Formula, Symmetry, Method, Mean atomic volume [Å^3/atom], lab value
CuAl2-type iron distannide, -, r²SCAN, 19.3, "volume = 18.92 Å³/atom (295 K, diffraction)"
CuSi31B16P16, C2, r²SCAN, 15.2, -